DFT results

Compound  Symmetry  Case  Theory  Cell volume per atom [A^3/atom]  expt.
ordered Mg₀.₅Zn₀.₅O  P3m1, no. 156  -1.6% uniaxial strain along [11-20]  DFT-PBE  12.2  -
W2Mo2S7Se  P3m1  +1% biaxial strain in the (0001) plane  PBE+D3(BJ)  17.9  -
VBiC₂  R3m, no. 160  -  DFT (LDA)  16.3  -
Nb₂SrKO₆  P4/mmm, no. 123  -  DFT-PBE  13.2  -
tetragonal zirconium trialuminide  -  +2% biaxial strain in the (001) plane  EAM (force field)  18.5  unstrained ZrAl3 (I4/mmm): volume = 17.26 Å³/atom (diffraction)
Ge2Si  P3m1  -0.75% uniaxial strain along [11-20]  PET-MAD-S 1.6 (machine-learned potential)  21.8  -
Zn₂Pb₂Se₂TeS  P3m1, no. 156  -  DFT-r2SCAN  30.4  -
InAg  P6̄m2, no. 187  +3% biaxial strain in the (0001) plane  DFT-PBE  22.2  -
SnNiCu₂  Pmmn, no. 59  +3% biaxial strain in the (001) plane  DFT-PBEsol  13.6  unstrained SnNiCu2 (Fm-3m): volume = 13.26 Å³/atom (diffraction)
Al₄Te₂SeS  P3m1, no. 156  -  PET-OMat-S+D3(BJ) (machine-learned potential)  26.6  -
lithium metaniobate  P4/mbm, no. 127  -  RPBE  11.7  LiNbO3 (R3c): volume = 10.62 Å³/atom (diffraction)
VTiGe₂  Pmm2, no. 25  -  PET-OMat-S (machine-learned potential)  15.4  -
WNbC  P4/nmm, no. 129  -  DFT-PBEsol  12.9  -
B27 iron monoboride  -  -2.25% biaxial strain in the (001) plane  PET-OMat-S (machine-learned potential)  7.8  unstrained FeB (Pnma): volume = 8.23 Å³/atom (300 K, diffraction)
Zn₂HgCdS₄  P3m1, no. 156  -2% biaxial strain in the (0001) plane  DFT-PBE  22.6  -
PdBa₄O₆  R3̄c, no. 167  +0.8% biaxial strain in the (10-10) plane  DFT-PBE  17.9  -